{"compound": "Ge3Pb", "space_group": "P-6m2", "method": "PBEsol", "density of states within about 0.2 eV of the Fermi energy [states/eV per atom]": 0.174}
{"compound": "CuMn6Pt5", "space_group": "Pmmm", "method": "MACE-MPA-0 (machine-learned potential)", "mean atomic volume [Å^3/atom]": 14.8}
{"compound": "PbSnTe3Zn", "space_group": "P3m1", "method": "rev-vdW-DF2", "heat of formation [eV per atom]": -0.27}
{"compound": "rock-salt sodium fluoride", "method": "PBEsol", "mass density [g/cm³]": 2.813, "average distance from each atom to its closest neighbor [Å]": 2.314, "cell length a [Å]": 4.628, "mean bond length between the Na site and its 6 nearest neighbours [Å]": 2.314, "experiment": "density = 2.8 g/cm³ (villiaumite, mineral specific gravity), a = 4.61 Å (rocksalt)"}
{"compound": "Al5AuW2", "space_group": "P4/mmm", "method": "PET-MAD-S 1.6 (machine-learned potential)", "mean atomic volume [Å^3/atom]": 15.3}
{"compound": "C2GePb3", "space_group": "P3m1", "system": "at 3 GPa", "method": "r²SCAN", "density of states within about 0.4 eV of the Fermi energy [states/eV per atom]": 0.203}
{"compound": "CoCr2Ga", "space_group": "Fm-3m", "system": "at 3 GPa", "method": "RPBE", "calculated electronic band gap [eV]": 0.00}
{"compound": "CrO9Rb2Si3", "space_group": "P1", "method": "PBE+U", "magnetic moment [μB/atom]": 0.13}
{"compound": "SSe3Zr2", "system": "nanosheet, on the lattice of Sn2SSe3", "method": "MS2", "calculated electronic band gap [eV]": 0.82}
{"compound": "ClILi2", "space_group": "R-3m", "system": "-3.6% biaxial strain in the (10-10) plane", "method": "HSE06@PBE", "calculated minimum direct band gap [eV]": 4.089}
{"compound": "2H-silicon carbide", "space_group": "P6_3mc", "system": "at 10 GPa", "method": "PBE", "remark": "without LO-TO splitting", "ω_max(Γ) [cm^-1]": 857, "experiment": "SiC (3-layer polytype, F-43m) at ambient pressure: highest zone-centre phonon = 795 cm⁻¹ (Raman)"}
{"compound": "CO4Sn", "space_group": "C2", "method": "PBE", "mean atomic volume [Å^3/atom]": 13.5}
{"compound": "OsRuAl4", "space_group": "C2/m", "system": "+1.2% shear strain between [010] and [100]", "method": "PBE", "E_strained − E_unstrained [meV/atom]": 1.094, "shearing stress (τ) [GPa]": 2.087}
{"compound": "graphite (carbon)", "space_group": "P6_3/mmc", "method": "GFN1-xTB (tight binding)", "remark": "without LO-TO splitting", "ω_max(Γ) [cm^-1]": 1505, "experiment": "highest zone-centre phonon = 1588 cm⁻¹ (hexagonal graphite, 298 K, E1u mode, infrared-active, infrared reflectance)"}
{"compound": "AgBr4CuRb", "space_group": "P4_2/mmc", "method": "r²SCAN", "heat of formation [eV per atom]": -0.87}
{"compound": "CCa2Na4S2", "space_group": "P4/mmm", "method": "PBE", "mean atomic volume [Å^3/atom]": 23.3}